{"formula": "Sn2ZnF6", "sg": "Immm", "xc": "PET-MAD-S 1.6 (machine-learned potential)", "lowest zone-center optical phonon frequency (negative if imaginary) [cm^-1]": -104.8}
{"formula": "MoSn", "sg": "P2₁3", "xc": "PET-MAD-S 1.6 (machine-learned potential)", "formation energy per atom [eV per atom]": 0.31}
{"formula": "Mo4S6SeTe", "sg": "Pm", "case": "+0.75% shear strain between [010] and [001]", "xc": "PBE+D3(BJ)", "m_h* (harmonic average over directions) [m_0]": 0.889, "E(ε) − E(0) [meV/atom]": 0.068, "σ_shear [GPa]": 0.160}
{"formula": "zinc silicon nitride", "sg": "P3m1", "xc": "rSCAN", "effective mass of electrons [m_0]": 0.27}
{"formula": "Pd", "sg": "Fm-3m", "expt.": "plasma energy = 5.46 eV (Drude fit by eye to infrared optical constants)", "xc": "PBE+SOC", "density of states within about 0.2 eV of the Fermi energy [states/eV per atom]": 2.044, "mean carrier speed at the Fermi energy [10⁵ m/s]": 2.918, "intraband plasma frequency ω_p (isotropic average) [eV]": 7.174, "orientation-averaged ρλ product [10⁻¹⁶ Ω m²]": 4.276}
{"formula": "Fe₃Mn₆GeSi₂", "sg": "P-3m1", "case": "ε_biax = -2.25% in the (0001) plane", "xc": "PBEsol", "remark": "doubtful", "E(ε) − E(0) [meV/atom]": 20.13}
{"formula": "ScInN₂", "sg": "P3m1", "case": "ε_biax = -3% in the (0001) plane", "xc": "r2SCAN", "static relative permittivity": 11.5}
{"formula": "CuAu-ordered InGaSb₂", "xc": "SevenNet-0 (machine-learned potential)", "remark": "without LO-TO splitting", "highest-frequency Γ mode without LO–TO splitting [cm^-1]": 173}